{"compound": "In₃B₂SbAs₄", "space_group": "Imm2", "system": "-3.6% uniaxial strain parallel to [100]", "method": "r²SCAN", "density of electronic states g(E) within roughly 0.2 eV on either side of the Fermi level [states/eV per atom]": 0.118, "tension-positive uniaxial stress [GPa]": -2.657}
{"compound": "3R-cuprous aluminate", "system": "-1% uniaxial strain parallel to [0001]", "method": "PBEsol", "calculated E_g (direct) [eV]": 2.552}
{"compound": "ordered Mg₀.₄Zn₀.₆O", "space_group": "Imm2", "system": "under biaxial strain of -4.5% in the (001) plane", "method": "PBEsol", "atomic volume [Å³ per atom]": 11.5}
{"compound": "cadmium(II) bromide", "system": "two-dimensional crystal, in-plane uniaxial ε = -1%, ⊥ shortest lattice translation", "method": "r²SCAN", "conduction band minimum below the vacuum level [eV]": 3.66}
{"compound": "K2CdSnBr6", "space_group": "R3", "method": "r²SCAN", "a-axis lattice constant [Å]": 7.845, "c [Å]": 19.44, "ρ [g/cm3]": 3.793, "avg. NN distance r_NN [Å]": 2.903}
{"compound": "LiHf₂Cl₆", "space_group": "P-31m", "system": "pressure: 0.5 GPa", "method": "HISS", "atomic volume [Å³ per atom]": 21.3}
{"compound": "Ba₄GeTeIBr", "space_group": "P2/m", "method": "HSE06", "a-axis lattice constant [Å]": 8.542, "b [Å]": 4.938, "c [Å]": 8.657, "ρ [g/cm3]": 4.605, "avg. NN distance r_NN [Å]": 3.367}
{"compound": "SrLaAgSe₃", "space_group": "C2/m", "system": "under biaxial strain of +1.5% in the (010) plane", "method": "r²SCAN", "atomic volume [Å³ per atom]": 28.8}
{"compound": "MoRuIrO₆", "space_group": "P-3m1", "method": "PBEsol", "density of electronic states g(E) within roughly 0.4 eV on either side of the Fermi level [states/eV per atom]": 0.352, "spin polarization around the Fermi energy [%]": -23.13}
{"compound": "Nb₃TeCl₇", "space_group": "P3m1", "method": "LDA", "remark": "doubtful: it includes the strain energy of another functional's geometry", "enthalpy of formation [eV/atom]": -1.46}
{"compound": "C₈H₁₂N₄", "space_group": "P-1", "system": "+2.4% uniaxial strain parallel to [001]", "measured": "C8H12N4 (P-1): a = 5.422, b = 6.157, c = 7.628 Å (183 K, X-ray diffraction, on the paper's own axes)", "method": "HSE06+D3", "a-axis lattice constant [Å]": 5.294, "b [Å]": 6.055, "c [Å]": 7.674, "ρ [g/cm3]": 1.192, "avg. NN distance r_NN [Å]": 1.143, "minimum first-shell coordination distance d_min of C [Å]": 1.088}
{"compound": "Fr₃HBr₂", "space_group": "P-3m1", "system": "lattice fixed to that of Fr₃HCl₂", "method": "HSEsol", "B_0 [GPa]": 16}